DFT results

Q: What does r2SCAN+rVV10 give for Fe2CoPt3 in P2/m (remark: doubtful: it includes the strain energy of another functional's geometry)?
A: The formation enthalpy is -0.29 eV atom⁻¹.

Q: What does PET-OMat-S (machine-learned potential) give for Fe2InTi2 in P4/mbm?
A: The formation enthalpy is -0.13 eV atom⁻¹.

Task: estimate the vdW-DF3-opt2 result for HfS2Se2Sn in C2/m.
Answer: DOS within ~0.2 eV of E_F 0.199 states/eV per atom

Task: estimate the PET-OMat-S (machine-learned potential) result for Fe12Mn3Ni in Pm-3m.
Answer: lowest q = 0 optical phonon frequency ν_opt (minus sign if imaginary) 147.0 cm^-1

Q: What does hybrid DFT (HSE06) give for HfTiPd2Ge4 in P4mm?
A: The bulk modulus B is 132 GPa.

Task: estimate the DFT (r2SCAN) result for Ca2CrN3 in P-1.
Answer: volume 13.6 A^3/atom
As measured, Ca2CrN3 (P-1) has a volume of 13.78 Å³/atom (173 K, diffraction).

Task: estimate the hybrid DFT (HSE06) result for CuCd2InSe4 in Cm (remark: doubtful: it includes the strain energy of another functional's geometry).
Answer: formation enthalpy -0.65 eV atom⁻¹

Task: estimate the DFT (PBEsol) result for AlInS3 in P63/mmc (biaxially strained by -1% in the (10-10) plane).
Answer: m_e* 0.15 m0

Q: What does r2SCAN+D3(BJ) give for AsS3Sb3Te3 in Pm?
A: The avg. NN distance at the As site (6 neighbors) is 2.809 Å.

Task: estimate the MS0 result for Ni3Co4Al in P4/mmm (on the lattice of Ti3Co4Al).
Answer: DOS within ~0.2 eV of E_F 0.459 states/eV per atom, near-E_F spin polarization -25.63 % and largest single-site spin moment (m_max) 1.803 μB

Task: estimate the DFT (PBEsol) result for Zr4N3 in Cmmm (+2.4% biaxial strain in the (001) plane, other dimensions held).
Answer: DOS within ~0.2 eV of E_F 0.423 states/eV per atom, E(ε) − E(0) 23.21 meV atom⁻¹ and ⟨σ_∥⟩ (tension positive) 10.97 GPa

Task: estimate the vdW-DF result for Se4VZr in P2/m.
Answer: total magnetic moment per atom 0.19 μB/atom

Task: estimate the PBEsol+DMFT result for Co4Ni in Immm (biaxially strained by -0.8% in the (100) plane).
Answer: highest long-lived on-site d-electron moment in the paramagnetic (PM) phase 0.864 μB, largest instantaneous d-shell magnetic moment 1.638 μB and quasiparticle mass enhancement 1/Z 2.295

Q: What does DFT (r2SCAN) give for tetragonal O3W in P4/ncc ([001] axis strained uniaxially by +1.5%)?
A: The calculated energy gap is 1.52 eV.
Experiment gives O3W (P21/c) a band gap of 2.7 eV (n-type).

Task: estimate the hybrid DFT (HSE06) result for HfIn2MgN4 in P2/m.
Answer: m_e* 0.28 m0

Q: What does MS-PBEl give for CaCoSn in P4/nmm?
A: The DOS within ~0.2 eV of E_F is 0.682 states/eV per atom, the near-E_F spin polarization is -17.40 % and the largest single-site spin moment (m_max) is 1.349 μB.